Compound & Space group & Theory & Result & experimental value \\
\hline
ThRu$_2$B$_2$ (thorium ruthenium boride) & No. 70 & DFT-PBEsol & computed band-gap energy 0.00 eV & - \\
CsLuHf$_2$O$_6$ (cesium lutetium hafnium oxide) & No. 164 & DFT-HSE06 & computed minimum direct band gap 4.37 eV & - \\
Mn$_2$VO$_4$ (manganese vanadium oxide) & No. 74 & r2SCAN+U & E$_{form}$ -2.23 eV per atom & - \\
LaIrIn2 & Cmcm & DFT-r2SCAN & bulk modulus B 90 GPa & - \\
GdPdCd intermetallic & No. 189 & DFT-PBE & largest site-resolved magnetic moment 6.99 μB; μ_0M_s 0.00 T; abs((N_↑ − N_↓)/(N_↑ + N_↓)) at E$_F$ 0.0 %; E(lowest non-FM order) − E(FM) -6 meV per magnetic atom & net moment = 2.43 μB/atom (give or take 0.1, in a field of 5 T, at 4.2 K, by magnetisation measurements) \\
LaPt$_3$Si (lanthanum platinum silicide) & No. 99 & DFT-r2SCAN & mismatch between the occupied Pt d states and those of Cu 0.84 eV & - \\
CoCuBe$_4$ intermetallic & No. 216 & DFT-r2SCAN & largest site-resolved magnetic moment 1.22 μB; μ_0M_s 0.00 T; abs((N_↑ − N_↓)/(N_↑ + N_↓)) at E$_F$ 0.0 %; E(lowest non-FM order) − E(FM) -3 meV per magnetic atom & - \\
trirutile-type F$_6$Li$_2$Mo & No. 136 & r2SCAN+U & density ρ 3.74 g/cm³; E$_{hull}$ (compound itself excluded from the hull) -41 meV per atom & - \\
LiLuZnAs$_2$ (lithium lutetium zinc arsenide) & No. 156 & r2SCAN+rVV10 & net magnetic moment μ 0.00 μB/atom & - \\
CoPt$_2$Se$_4$ (cobalt platinum selenide) & No. 227 & DFT-r2SCAN & E$_{form}$ -0.31 eV per atom & - \\
Hf$_4$CoBi$_2$ intermetallic & No. 140 & DFT-r2SCAN & density ρ 12.64 g/cm³; E$_{hull}$ (compound itself excluded from the hull) -34 meV per atom; cohesive energy 5.29 eV per atom; DOS at E$_F$ 0.42 per eV per atom & - \\
BaLa2Se4 & C2/m & HSEsol & computed band-gap energy 2.69 eV & - \\